Computed values

rhombohedral LaScCS (R3m) | PET-OMat-S (machine-learned potential) | average volume per atom: 19 Å^3/atom
orthorhombic ZnIn$_{2}$SnN$_{4}$ (Pmm2) | PET-OMat-S (machine-learned potential) | average volume per atom: 15 Å^3/atom
Mo2CP (P63/mmc), on the lattice of V2CP | DFT-LDA (remark: doubtful) | density of electronic states g(E) within roughly 0.2 eV on either side of the Fermi level: 0.538 states/eV per atom
trigonal InAlMo$_{2}$O$_{8}$ (P$\bar{3}$m1), (0001) plane strained biaxially by -0.5% | r2SCAN meta-GGA | average volume per atom: 16 Å^3/atom
tetragonal MoCuNi$_{2}$ (I$\bar{4}$m2) | HSE06 hybrid DFT | frequency of the lowest Γ-point optical mode (negative values denote imaginary frequencies): 182.6 cm⁻¹
orthorhombic CuSiO$_{3}$ (Pmma) | HSE06+D3(BJ) (remark: not the ground state) | frequency of the lowest Γ-point optical mode (negative values denote imaginary frequencies): 48.15 cm⁻¹
cubic FrCsAgGaF$_{6}$ (F$\bar{4}$3m) | r2SCAN meta-GGA | average electron effective mass: 0.44 mₑ
tetragonal ZrPd$_{2}$Cu (I4/mmm) | MACE-MPA-0 (machine-learned potential) | frequency of the lowest Γ-point optical mode (negative values denote imaginary frequencies): 125.0 cm⁻¹
monoclinic WF$_{3}$ (C2/m), +2.4% biaxial (001) strain at constant perpendicular cell length | rVV10 (remark: without LO-TO splitting) | highest Γ-point phonon frequency: 548 cm⁻¹
monoclinic Fe$_{2}$As$_{2}$O$_{7}$ (C2/m) | PET-OMat-S (machine-learned potential) (remark: doubtful: it relaxed to a cell whose proportions differ from the given one's by over 8%) | frequency of the lowest Γ-point optical mode (negative values denote imaginary frequencies): -98.31 cm⁻¹
zinc blende InSb (F$\bar{4}$3m), uniaxial strain ε = -1.2% along [001] | PET-OMat-S (machine-learned potential) | energy difference ΔE with respect to the unstrained lattice: 0.384 meV atom⁻¹ | uniaxial stress σ (positive in tension): -0.300 GPa
rhombohedral Al$_{5}$N$_{2}$P$_{3}$ (R3m) | r2SCAN meta-GGA (remark: without LO-TO splitting) | highest Γ-point phonon frequency: 732 cm⁻¹
tetragonal SrPdGa$_{3}$ (I4mm), in the SrPdAl$_{3}$ lattice | r²SCAN+rVV10 | density of electronic states g(E) within roughly 0.2 eV on either side of the Fermi level: 0.393 states/eV per atom
hexagonal Mo$_{2}$Pt$_{3}$Ni (P$\bar{6}$m2) | DFT (PBEsol) | formation enthalpy: -0.1 eV/atom
tetragonal AgNi$_{2}$VS$_{4}$ (P$\bar{4}$2m), uniaxial strain ε = -1.2% along [110] | MACE-MPA-0 (machine-learned potential) | energy difference ΔE with respect to the unstrained lattice: 0.330 meV atom⁻¹ | uniaxial stress σ (positive in tension): -0.414 GPa
monoclinic NbWMoS$_{6}$ (Cm) | GFN1-xTB (tight binding) | density of electronic states g(E) within roughly 0.4 eV on either side of the Fermi level: 0.583 states/eV per atom
RhIr2Mg3 (P4/mmm) | MACE-MPA-0 (machine-learned potential) | frequency of the lowest Γ-point optical mode (negative values denote imaginary frequencies): 84.50 cm⁻¹
rhombohedral BaSrAuGa (R3m) | HSEsol | calculated band gap E$_{g}$: 0.0 eV
monoclinic BaSe$_{3}$ (C2/m) | optB86b-vdW | calculated band gap E$_{g}$: 0.0 eV [measured: BaSe3 (P-421m): band gap = 1.6 eV (powder, optical absorption edge)]
HfSnO4 (I-4m2), +1.6% biaxial strain in the (110) plane | r2SCAN meta-GGA | calculated band gap E$_{g}$: 3.8 eV
SrNiAuCd (R3m), +4.5% biaxial strain in the (11-20) plane | HSE06 hybrid DFT (remark: doubtful) | energy difference ΔE with respect to the unstrained lattice: 19.47 meV atom⁻¹
tetragonal NbPdGe (I4/mmm) | MACE-MPA-0 (machine-learned potential) | formation enthalpy: -0.4 eV/atom
monoclinic CuInZrSe$_{3}$ (P2$_{1}$/m) | r²SCAN0 | calculated band gap E$_{g}$: 1.6 eV
Nb2Al (I4/mcm) | HSE06 hybrid DFT | average volume per atom: 17 Å^3/atom
trigonal Ba$_{2}$SF$_{2}$ (P$\bar{3}$m1) | vdW-DF-C09 | calculated band gap E$_{g}$: 3.5 eV
monoclinic Na$_{2}$Pb$_{2}$S$_{3}$ (C2/m), uniaxial strain ε = -0.75% along [001] | r²SCAN+rVV10+SOC | calculated band gap E$_{g}$: 1.1 eV
trigonal W$_{2}$TiSe$_{4}$Te$_{2}$ (P3m1), in the W$_{2}$CrSe$_{4}$Te$_{2}$ lattice | PBEsol+DMFT | maximum dynamically screened moment of a d shell in the paramagnetic state: 0.323 μ_B | instantaneous d-shell moment (maximum over sites): 1.661 μ_B | quasiparticle mass renormalisation: 1.163
trigonal InGaN$_{2}$ (P3m1), at 6 GPa | B1WC | calculated band gap E$_{g}$: 1.6 eV [measured: In0.5Ga0.5N (alloy, wurtzite, P63mc): band gap = 1.75 eV (film, 295 K, optical absorption)]
rhombohedral NbAgCo$_{3}$Ni (R3m) | DFT-LDA | density of electronic states g(E) within roughly 0.4 eV on either side of the Fermi level: 1.196 states/eV per atom | electron spin polarization in an energy window around E$_{F}$: -24.22 % | largest on-site spin moment: 0.447 μ_B
YScGaN3 (P3m1) | GLLB-SC | average electron effective mass: 0.42 mₑ
orthorhombic Ag$_{2}$ZnSiSe$_{3}$S (Pmn2$_{1}$) | r2SCAN meta-GGA | static k value: 9
monoclinic SrAs$_{2}$ (P2$_{1}$/m) | PET-OMat-S (machine-learned potential) | frequency of the lowest Γ-point optical mode (negative values denote imaginary frequencies): 60.08 cm⁻¹